Calculated properties

Ca6In2O (Fm-3m), +2% biaxial strain in the (110) plane / SevenNet-0 (machine-learned potential) / atomic volume 29 Å3/atom
NaS (Cmce) / r2SCAN (remark: doubtful: it relaxed to a cell whose proportions differ from the given one's by over 8%) / atomic volume 22 Å3/atom; vs observed: NaS (R-3m): volume 26.23 Å³/atom (diffraction)
Rb2NiF4 (I4/mmm), parallel spin alignment / r2SCAN / atomic volume 16 Å3/atom
Pt3PdNi4 (Pmm2) / MACE-MPA-0 (machine-learned potential) / atomic volume 13 Å3/atom
PtZn7Ag (Fmm2) / MACE-MPA-0 (machine-learned potential) / atomic volume 15 Å3/atom
NaBaVF6 (P312), (0001) in-plane biaxial strain of +1% / PBEsol / atomic volume 16 Å3/atom
Ir7Ga3 (C2/m) / PBEsol / atomic volume 14 Å3/atom
Y4Pd2ZnGa (R-3m) / r²SCAN+rVV10 / atomic volume 22 Å3/atom
KSrSb (P4/nmm) / r2SCAN / atomic volume 44 Å3/atom
MgAu5Ag2 (I4/mmm), -1.5% biaxial strain in the (100) plane / PET-OMAD-S (machine-learned potential) / atomic volume 17 Å3/atom
AgCuPdSn (Pmmm) / r2SCAN / atomic volume 16 Å3/atom
NbPd (P4/mmm) / PBEsol (remark: doubtful: the cell isn't fully relaxed) / atomic volume 16 Å3/atom
C4H5N3O2 (P1), at 4 gigapascals / PET-OMat-S+D3(BJ) (machine-learned potential) (remark: doubtful: it relaxed to a cell whose proportions differ from the given one's by over 8%) / atomic volume 8 Å3/atom; vs observed: C4H5N3O2 (P1) at ambient pressure: volume 9.69 Å³/atom (105 K, diffraction)
CuV3O8 (C2/m), (010) in-plane biaxial strain of -0.5% / r2SCAN / atomic volume 12 Å3/atom
HfZrNbN2 (R3m) / PET-OMat-S (machine-learned potential) / atomic volume 14 Å3/atom
In4AlN3As2 (Cm) / PBEsol / atomic volume 18 Å3/atom
MnFe3Co3Pt (P4mm), (001) in-plane biaxial strain of -2% / PBEsol (remark: not the ground state) / atomic volume 11 Å3/atom
Tl2Ti2O7 (C2/m) / SCAN+rVV10 / atomic volume 14 Å3/atom
HgMg2S3 (P3m1) / r²SCAN+rVV10 / atomic volume 23 Å3/atom
TaPtS2Se2 (P2/m), at 2 gigapascals / r²SCAN+D3(BJ) / atomic volume 20 Å3/atom
Mg2Au2Ga (Fdd2) / PBEsol / atomic volume 18 Å3/atom
FeGeAl (I4mm) / PBEsol / atomic volume 13 Å3/atom
Ta2W5 (C2/m) / CHGNet 0.3.0 (machine-learned potential) / atomic volume 17 Å3/atom
La4InGaN2 (P-6m2) / BEEF-vdW / atomic volume 25 Å3/atom
Al4N2AsSb (Pmm2) / PET-OMAD-S (machine-learned potential) / atomic volume 17 Å3/atom
Ca2NiGa3Al4 (P-4m2) / HSE06 / atomic volume 19 Å3/atom
W2RuNi (P4/mmm) / r²SCAN-L / atomic volume 14 Å3/atom
W5S8 (C2/m) / PBEsol / atomic volume 17 Å3/atom
V3C (Cmcm) / r2SCAN / atomic volume 11 Å3/atom
Nb6AgAu3 (Amm2) / HSE06 / atomic volume 18 Å3/atom
CaIn5O8 (F-43m) / r2SCAN / atomic volume 14 Å3/atom
Pt4Pd5 (I4/mmm), at 2 GPa / EAM (force field) / atomic volume 15 Å3/atom